DFT results

compound, space group, case, functional, remark, result, lab value
B2AsN, P-4m2, "biaxial ε∥ = +1.5%, (001) plane", r²SCAN, -, strain energy 5.855 meV per atom; mean in-plane stress σ∥ (positive = tensile) 6.394 GPa, -
AlCsSi, P63/mmc, -, HSE06, -, theoretical lowest direct bandgap 0.569 eV, -
CuLa2LiO2S2, P-4m2, "biaxial ε∥ = +1.6%, (100) plane", SevenNet-0 (machine-learned potential), -, atomic volume 17.7 A^3/atom, -
YbIn2Sb2, P-3m1, on the lattice of YbCd2Sb2, PBEsol, without LO-TO splitting, highest optical phonon frequency at Γ 143 cm-1, -
W4Se5Te3, P3m1, "ε_[1-100] = +1%, uniaxial", GAM, -, theoretical lowest direct bandgap 0.470 eV, -
Cd2Hg2SeTe3, Amm2, -, PBEsol, -, "modulus of rigidity (Hill average) 13.79 GPa; E_Hill 37.39 GPa; Voigt-Reuss-Hill Poisson ratio ν_VRH 0.356; speed of sound (longitudinal, polycrystalline) 2.995 km/s; aggregate shear-wave velocity VS 1.416 km/s; Debye temperature ΘD from the average sound velocity 148.1 K", -
CuMgSr2, P4mm, -, HSE06, -, atomic volume 32.6 A^3/atom, -
Al2Mg2O5, Ima2, -, r²SCAN+D3(BJ), -, softest optical mode frequency at q = 0 (negative if unstable) -208.7 cm-1; average ε∞ 2.990; directionally averaged long-wavelength refractive index 1.729, -
Cd3In2GaP3Se3, Cm, -, r²SCAN, -, atomic volume 26.0 A^3/atom, -
In4GaAlP2As4, P1, -, MACE-MPA-0 (machine-learned potential), -, atomic volume 26.5 A^3/atom, -
Be2FrBO3F2, R32, "biaxial ε∥ = -1%, (0001) plane", r²SCAN, -, theoretical band gap Eg 6.11 eV, -
Cu4TiAgPt4, Pmmm, -, r²SCAN, -, atomic volume 14.0 A^3/atom, -
Na3InI2Cl4, P-1, +3% biaxial strain in the (001) plane, PET-OMAD-S+D3(BJ) (machine-learned potential), -, atomic volume 28.4 A^3/atom, -
MoW3S8, P-6m2, -, r²SCAN+SOC, -, theoretical lowest direct bandgap 1.365 eV, "Mo0.25W0.75S2 (alloy, P63/mmc): optical gap = 1.9 eV (1 layer, reflectance contrast at room temperature)"
Cd6STe5, C222, -, PBEsol, -, theoretical lowest direct bandgap 0.592 eV, -
Sn2NaRbCl6, R3, -, rSCAN, -, theoretical band gap Eg 3.54 eV, -
RhPdZn2, P4/mmm, -, LDA (VWN)+SOC, -, N(E) within ~0.2 eV of EF 0.241 states/eV per atom, -
Pt3HfS8, P-3m1, "biaxial ε∥ = -1.5%, (0001) plane", HSE06+D3(BJ), -, theoretical lowest direct bandgap 1.610 eV; strain energy 6.235 meV per atom; mean in-plane stress σ∥ (positive = tensile) -3.691 GPa, -
Nowotny–Juza lithium zinc nitride, -, "ε_[111] = -1%, uniaxial", PET-OMat-S+D3(BJ) (machine-learned potential), -, softest optical mode frequency at q = 0 (negative if unstable) 351.9 cm-1; average lattice thermal conductivity at room temperature 17.64 W/m·K; κph(300 K) perpendicular to the c axis 17.46 W/m·K; c-axis phonon thermal conductivity κph at room temperature 17.99 W/m·K; directionally averaged lattice thermal conductivity at room temperature without isotope scattering 21.40 W/m·K, -
InGaAlBAs2N2, P1, -, PBEsol, -, atomic volume 15.3 A^3/atom, -
Ba2AgAs, R-3m, -, HLE16, -, average electron effective mass 0.50 m_0, -
Zn2GeSiP4, I-4, -, r²SCAN, -, softest optical mode frequency at q = 0 (negative if unstable) 105.5 cm-1; average lattice thermal conductivity at room temperature 30.44 W/m·K; κph(300 K) perpendicular to the c axis 29.76 W/m·K; c-axis phonon thermal conductivity κph at room temperature 31.81 W/m·K; directionally averaged lattice thermal conductivity at room temperature without isotope scattering 31.73 W/m·K, -
Ru2BaAsP, I4mm, -, SOGGA, -, formation energy per atom -0.83 eV/atom, -
AuHf4C2S, P-6m2, -, HSE03, -, atomic volume 15.7 A^3/atom, -
Al3PAsSb, Cm, -, LDA, doubtful: it includes the strain energy of another functional's geometry, formation energy per atom -0.38 eV/atom, -
GaAgMg2Te4, I-42m, "uniaxially strained by +4.5% along [001], zero transverse strain", LDA, -, theoretical band gap Eg 1.04 eV, -
ZnSc2GeN4, I-4, "biaxial ε∥ = +2.4%, (110) plane", r²SCAN+D3(BJ)-ATM, -, average ε∞ 6.125; directionally averaged long-wavelength refractive index 2.475, -
CaLi2I4, Cmmm, -, PET-OMAD-S+D3(BJ) (machine-learned potential), -, softest optical mode frequency at q = 0 (negative if unstable) 45.84 cm-1, -
dicalcium nitride hydride (Ca2NH), P-3m1, -, mTASK, -, theoretical band gap Eg 4.11 eV, -
HfCaN2, I41/amd, -, PET-OMAD-S (machine-learned potential), -, atomic volume 12.6 A^3/atom, -
Na2AgAsSe4, I-4, on the lattice of Na2AgAsS4, r²SCAN+D3(BJ), -, theoretical lowest direct bandgap 0.688 eV, -
In2Sr2PAs, P-6m2, -, r²SCAN, -, formation energy per atom -0.57 eV/atom, -